Q: What does HSE06@PBE give for Li2CdSiO4 (space group C2/m) (+2.4% biaxial strain in the (001) plane)?
A: The theoretical direct band gap is 4.152 eV.

Q: What does HSE06@PBE give for orthorhombic ZnBeSeTe (space group Pmm2, no. 25)?
A: The theoretical direct band gap is 2.170 eV.

Task: estimate the PBE result for tetragonal ZrAl2BaO6 (space group P4/mmm, no. 123) (pressure: 10 GPa).
Answer: theoretical direct band gap 2.184 eV

Task: estimate the PBE0 result for trigonal Al6PAs2Sb3 (space group P3m1, no. 156).
Answer: theoretical direct band gap 1.792 eV

Task: estimate the GW (G0W0@PBE) result for tetragonal YOCl (space group P4/nmm) (+3.38% shear strain between [001] and [100]).
Answer: theoretical direct band gap 6.844 eV

Q: What does PBEsol give for tetragonal ordered Mg0.5Cd0.5PbO2 (space group P4mm, no. 99)?
A: The theoretical direct band gap is 1.515 eV.

Task: estimate the HSE06@PBE result for a sheet of As2Te3 (arsenic telluride) (biaxial in-plane strain ε = +2.4%).
Answer: theoretical direct band gap 1.001 eV

Q: What does LDA give for trigonal SnSi2 (space group P3m1, no. 156) (remark: doubtful: the gap is so narrow that the bands may be crossed or inverted)?
A: The theoretical direct band gap is 0.052 eV.

Task: estimate the LDA (VWN) result for trigonal CaZrO3 (calcium zirconate) (space group P3m1, no. 156) (under biaxial strain of +2% in the (0001) plane).
Answer: theoretical direct band gap 3.667 eV

Task: estimate the PBE result for monoclinic ordered Sn0.5Si0.5O2 (space group C2, no. 5) (+2% axial strain in the [001] direction).
Answer: theoretical direct band gap 2.595 eV

Task: estimate the GLLB-SC result for orthorhombic SnSi2Ge3 (space group Imm2, no. 44) (-3% axial strain in the [010] direction).
Answer: theoretical direct band gap 0.764 eV

Q: What does PBEsol0 give for cubic BaTe (barium telluride) (space group Fm-3m, no. 225) (at the lattice parameters of SrTe)?
A: The theoretical direct band gap is 2.854 eV.

Task: estimate the PBEsol result for SnGeSiN4 (space group Cm).
Answer: theoretical direct band gap 1.107 eV

Q: What does PBE0 give for rhombohedral WSTe (space group R3m, no. 160) (pressure: 1 GPa)?
A: The theoretical direct band gap is 2.653 eV.

Q: What does HSE06@PBE give for orthorhombic Al3Ga3P5As (space group Pmm2, no. 25) (+1% strain along [100], no Poisson relaxation)?
A: The theoretical direct band gap is 2.246 eV.

Task: estimate the PBEsol result for trigonal ordered CuIn0.5Al0.5O2 (space group P-3m1, no. 164) (+3% (10-10) biaxial strain, out-of-plane dimension fixed).
Answer: theoretical direct band gap 1.044 eV

As measured, AlGaO3 (alloy, R-3c) has a band gap of 6.45 eV (film, XPS energy-loss onset).
Q: What does GLLB-SC give for monoclinic AlGaO3 (-0.8% axial strain in the [100] direction)?
A: The theoretical direct band gap is 6.301 eV.

Q: What does HSE06@PBE give for monoclinic ZrSi2O6 (space group C2, no. 5)?
A: The theoretical direct band gap is 7.218 eV.

Experimentally, ZrO2 (tetragonal, P42/nmc) has a smallest direct gap of 5.87 eV (film, nanostructure, 5 nm layers in Al2O3 nanolaminate, Al2O3 absorption subtracted, optical transmission and reflection).
Task: estimate the optB88-vdW result for tetragonal zirconia (+3.6% (001) biaxial strain, out-of-plane dimension fixed).
Answer: theoretical direct band gap 3.433 eV

Task: estimate the GW (G0W0@PBEsol) result for trigonal YScN2 (space group P3m1, no. 156) (pressure: 3 GPa).
Answer: theoretical direct band gap 2.994 eV

Task: estimate the r2SCANh result for MgZnPI (space group P3m1).
Answer: theoretical direct band gap 1.866 eV

When MgZnO2 (alloy, P63mc) is measured, the band gap is 4.5 eV (film).
Task: estimate the GW (G0W0@PBE) result for MgZnO2 (space group P-4m2).
Answer: theoretical direct band gap 3.919 eV

Q: What does GFN1-xTB (tight binding) give for B2NAs (space group P-4m2) (-0.5% uniaxial strain along [001])?
A: The theoretical direct band gap is 2.281 eV.

Task: estimate the r2SCAN+rVV10 result for tetragonal HfAl2PbO6 (space group P4/mmm, no. 123).
Answer: theoretical direct band gap 3.493 eV